Simulation summary

Calculations on PdPtTa$_2$ (Cmmm, #65) (+0.5% biaxial strain in the (001) plane) with BEEF-vdW (remark: without LO-TO splitting) yield a highest Γ-point phonon frequency of 190 1/cm. With r2SCAN meta-GGA, we obtain for copper(I) tetracyanoborate (P-43m, #215) (remark: without LO-TO splitting) a highest Γ-point phonon frequency of 2315 1/cm. With PET-OMat-S (machine-learned potential), we obtain for magnesium telluride (F-43m, #216) (remark: without LO-TO splitting) a highest Γ-point phonon frequency of 224 1/cm. In experiments on MgTe (phase not stated), the zone-centre TO phonon is 235 cm⁻¹ (300 K, Raman spectroscopy). Calculations on HgAs$_2$ (Fmmm, #69) with DFT (PBEsol) (remark: without LO-TO splitting) yield a highest Γ-point phonon frequency of 230 1/cm. With HSE06 hybrid DFT, we obtain for Cd$_2$BaO$_3$ (Immm, #71) (remark: without LO-TO splitting) a highest Γ-point phonon frequency of 414 1/cm. Calculations on 3R-indium monoselenide (+4.5% shear strain between [1-100] and [0001]) with HSE06+D3 (remark: without LO-TO splitting) yield a highest Γ-point phonon frequency of 230 1/cm. Experimentally, unstrained InSe (gamma (layered), R3m) has a highest zone-centre phonon of 227 cm⁻¹ (Raman). Calculations on BTaO4 (F-43m) with HSEsol (remark: without LO-TO splitting) yield a highest Γ-point phonon frequency of 1192 1/cm. Calculations on Hf$_3$GeO$_8$ (I-42m, #121) with HSE06 hybrid DFT (remark: without LO-TO splitting) yield a highest Γ-point phonon frequency of 781 1/cm. Calculations on SnAlLa (P-6m2, #187) with DFT (PBEsol) (remark: without LO-TO splitting) yield a highest Γ-point phonon frequency of 311 1/cm. Calculations on Ga3BN3As (P3m1) with MACE-MPA-0 (machine-learned potential) (remark: without LO-TO splitting) yield a highest Γ-point phonon frequency of 712 1/cm. With HSE06 hybrid DFT, we obtain for RhMnTiHf (P4mm, #99) (remark: without LO-TO splitting) a highest Γ-point phonon frequency of 337 1/cm. Calculations on SnV$_2$ (I4/mmm, #139) (+1% biaxial strain in the (100) plane) with GAM (remark: without LO-TO splitting) yield a highest Γ-point phonon frequency of 300 1/cm.